Crystal	Space group	Case	measured	Functional	Remark	Result
CuAgB$_{2}$C$_{2}$	P$\bar{3}$m1	-	-	PET-OMat-S (machine-learned potential)	doubtful: it relaxed to a cell whose proportions differ from the given one's by over 8%	volume per atom 11.0 A^3/atom
TiMo$_{3}$	Cmmm	-	-	EAM (force field)	without LO-TO splitting	highest-frequency Γ mode without LO–TO splitting 292 1/cm
Pt$_{2}$Pd$_{2}$GeSi$_{3}$	Pm	-2% biaxial strain in the (001) plane	-	DFT (PBEsol)	-	volume per atom 14.8 A^3/atom
Ta$_{2}$Nb$_{3}$C$_{5}$	C2/m	-	-	DFT (r2SCAN)	-	mass per unit volume 10.39 g/cm3; mean NN distance 2.224 Å; unit-cell parameter a 10.50 Å; cell parameter along the b axis 3.162 Å; cell length c 7.753 Å; ∠(a, c) of the conventional cell 119.5 deg
GeSi$_{7}$	P$\bar{4}$m2	-2% biaxial strain in the (001) plane	-	PET-MAD-S 1.6 (machine-learned potential)	without LO-TO splitting	highest-frequency Γ mode without LO–TO splitting 518 1/cm
ScRe$_{6}$Sn$_{6}$	P6/mmm	-	-	DFT (r2SCAN)	-	computed bandgap 0.00 eV
CdSnGe2O7	C2	+2% uniaxial strain along [100]	-	DFT (r2SCAN)	-	maximum distance from O to its first-shell neighbors 1.772 Å; average strain perpendicular to the loading direction -0.691 %
BaVS$_{3}$	P6$_{3}$/mmc	-	volume = 21.97 Å³/atom (diffraction)	DFT (PBEsol)	-	volume per atom 20.9 A^3/atom
Mg$_{6}$CdZnSe$_{8}$	Cmmm	-	-	revPBE+D3	-	formation energy -1.21 eV/atom
W$_{3}$Mo$_{2}$N$_{5}$	Amm2	+1.6% biaxial strain in the (100) plane	-	WC	-	near-Fermi-level density of states (DOS, window half-width ≈ 0.2 eV) 0.527 states/eV per atom
In2S2Se	Cc	-1.5% biaxial strain in the (001) plane	-	DFT (PBEsol)	-	unit-cell parameter a 11.36 Å; cell parameter along the b axis 6.591 Å; cell length c 7.082 Å; mass per unit volume 5.463 g/cm3; mean NN distance 2.552 Å; shortest center-to-vertex distance in the S coordination polyhedron 2.524 Å
Rb₂ThF₆	#189	fixed K₂ThF₆ cell	-	DFT (PBEsol)	-	wavenumber of the lowest-lying optical phonon at the Brillouin zone centre (negative if imaginary) 63.79 1/cm; average electronic part of the relative permittivity 2.526; zero-frequency electronic refractive index (directional average) 1.589; n$_{e}$ − n$_{o}$ 0.034
B2 ZrCu	-	-	-	DFT (r2SCAN)	-	elastic stiffness constant C$_{44}$ 46.24 GPa
Ga3NPAs	P3m1	-	-	PET-OMAD-S (machine-learned potential)	-	wavenumber of the lowest-lying optical phonon at the Brillouin zone centre (negative if imaginary) 55.33 1/cm
LuPdZnAl	F-43m	-	-	LDA+SOC	-	computed bandgap 0.00 eV
LaGa$_{3}$	Pm$\bar{3}$m	-	-	DFT (PBEsol)	-	mass per unit volume 6.809 g/cm3; mean NN distance 3.108 Å; unit-cell parameter a 4.395 Å; average distance from the La site to its 12 nearest neighbors 3.108 Å
IrNiGeSi	Pm	-	-	PET-OMat-S (machine-learned potential)	-	G$_{VRH}$ 72.20 GPa; Young's modulus (Voigt–Reuss–Hill average) 189.0 GPa
ferroelectric orthorhombic ZrO$_{2}$	-	-	ZrO2 (baddeleyite, P21/c): formation enthalpy = -3.7916 eV/atom (298 K)	DFT (r2SCAN)	doubtful: it includes the strain energy of another functional's geometry	formation energy -3.78 eV/atom
CuZn	Pm$\bar{3}$m	on the lattice of AuZn	-	PET-OMAD-S (machine-learned potential)	without LO-TO splitting	highest-frequency Γ mode without LO–TO splitting 116 1/cm
MgCdV2O7	Ima2	-	-	PBE+U	-	formation energy -2.28 eV/atom
HfNbVSi$_{6}$	P2	-	-	DFT (PBE)	-	volume per atom 14.6 A^3/atom
Ta2NbP3	P-62c	-	-	PET-OMat-S (machine-learned potential)	-	G$_{VRH}$ 37.81 GPa; Young's modulus (Voigt–Reuss–Hill average) 105.0 GPa; elastic stiffness constant C$_{11}$ 182.1 GPa; elastic stiffness constant C$_{12}$ 153.6 GPa; elastic stiffness constant C$_{13}$ 117.0 GPa; elastic stiffness constant C$_{33}$ 276.0 GPa
CsK	Pm$\bar{3}$m	-2% biaxial strain in the (001) plane	-	WC	-	near-Fermi-level density of states (DOS, window half-width ≈ 0.2 eV) 0.982 states/eV per atom; ⟨v$_{F}$⟩ 4.391 10⁵ m/s; elastic strain energy -0.224 meV per atom; average in-plane stress (tensile positive) 0.001 GPa
2H-CuInO$_{2}$	-	+2.4% shear strain between [11-20] and [0001]	-	vdW-DF-cx	-	wavenumber of the lowest-lying optical phonon at the Brillouin zone centre (negative if imaginary) 34.85 1/cm
PbGeS$_{4}$	Cmmm	-	-	SevenNet-0 (machine-learned potential)	doubtful: it relaxed to a cell whose proportions differ from the given one's by over 8%	volume per atom 24.5 A^3/atom
LiNbO$_{3}$	P4/mbm	-	-	DFT (PBE)	-	total energy with respect to the R3c structure 104.9 meV per atom
BiTaO$_{4}$	P$\bar{1}$	at 5 GPa	BiTaO4 (Pnna) at ambient pressure: volume = 13.72 Å³/atom (diffraction)	MACE-MPA-0 (machine-learned potential)	-	volume per atom 13.4 A^3/atom
CdB$_{2}$HfO$_{6}$	R$\bar{3}$	-	-	MACE-MPA-0 (machine-learned potential)	-	bulk modulus B$_{0}$ 125 GPa
WNbO4	P21/c	-	-	MACE-MPA-0 (machine-learned potential)	doubtful: it relaxed to a cell whose proportions differ from the given one's by over 8%	wavenumber of the lowest-lying optical phonon at the Brillouin zone centre (negative if imaginary) -80.33 1/cm
NaCu$_{7}$O$_{4}$	C2/m	-	-	DFT (PBE)	-	electron effective mass 1.47 mₑ
In4PAs3	Cmm2	+1.2% biaxial strain in the (100) plane	-	GFN1-xTB (tight binding)	without LO-TO splitting	highest-frequency Γ mode without LO–TO splitting 324 1/cm
ScGa$_{2}$AlN$_{4}$	P$\bar{4}$2m	+1% biaxial strain in the (001) plane	-	HSEsol	-	computed bandgap 3.81 eV